Crystal, Symmetry, Case, experimental value, Theory, Remark, Result
Sb2O3 (diantimony trioxide), Fdd2, -, -, DFT-PBEsol, -, conduction-band effective mass 0.92 m0
wurtzite BP, P63mc, -, "BP (F-43m): smallest direct gap = 4.25 eV (film, photo- and electroreflectance)", PBE0@PBE, -, calculated smallest valence-to-conduction band gap at the same k-point 4.261 eV
Pt2GeSi, P21, on the lattice of Ni2GeSi, -, DFT (LDA), -, average nearest-neighbour interatomic distance 2.332 Å; average nearest-neighbor distance at the 13-coordinate Pt site 2.617 Å
stannite Cu2HgSiTe4, I-42m, -, "a = 6.092, c = 11.831 Å (stannite, 300 K), density = 6.551 g/cm³ (stannite, 300 K, X-ray)", DFT-PBEsol, -, unit-cell edge length a 6.108 Å; unit cell dimension c 11.77 Å; density ρ 6.552 g/cm^3; average nearest-neighbour interatomic distance 2.583 Å
ilmenite-type magnesium metagermanate, -, -, -, rigid-ion Morse (force field), -, Voigt–Reuss–Hill shear modulus 91.36 GPa; Hill Young's modulus E_H 235.9 GPa; C11 379.2 GPa; C12 145.9 GPa; C13 89.97 GPa; C33 304.3 GPa
FeAsS (iron sulfarsenide), P21/c, -, band gap = 0.78 eV, DFT-HSE06, -, calculated energy band gap 1.41 eV
ordered MoS0.75Se0.75Te0.5, Pm, -, -, SCAN, -, calculated energy band gap 0.64 eV
MoZrN2, P-3m1, -, -, DFT-PBEsol, -, unit-cell edge length a 2.936 Å; unit cell dimension c 5.808 Å; density ρ 8.244 g/cm^3; average nearest-neighbour interatomic distance 2.206 Å; minimum first-shell distance around Mo 2.179 Å; d_max from Mo to its first coordination shell 2.179 Å
Ga2Cs2SO3, R-3m, -, -, WC, -, calculated energy band gap 1.78 eV
NiFeP2Br2, Pm, P = 6 GPa, -, DFT-r2SCAN, -, "near-Fermi-level density of states (DOS, window half-width ≈ 0.2 eV) 0.519 states/eV per atom"
CdTe5, Pmna, -0.5% uniaxial strain along [010], -, r²SCAN+D3(BJ)-ATM, -, "near-Fermi-level density of states (DOS, window half-width ≈ 0.4 eV) 0.483 states/eV per atom"
CsCl-type OsZr, -, -, -, vdW-DF-cx, -, "near-Fermi-level density of states (DOS, window half-width ≈ 0.2 eV) 0.207 states/eV per atom; average Fermi velocity 9.307 10⁵ m/s"
Ca3SSe2, P3m1, -, -, RPBE, doubtful: it includes the strain energy of another functional's geometry, formation energy from the elements -1.91 eV per atom
Cd2HgS2Se, Imm2, lattice parameters set to HgZn2S2Se values, -, DFT-PBEsol, -, conduction-band effective mass 0.06 m0
Ba3HfTi2O9, Amm2, -1.2% uniaxial strain along [001], -, DFT-r2SCAN, -, conduction-band effective mass 2.01 m0
4H-silicon carbide, -, uniaxial strain ε = -2.4% along [0001], -, GFN1-xTB (tight binding), -, lowest zone-center optical phonon frequency (negative if imaginary) 165.1 cm^-1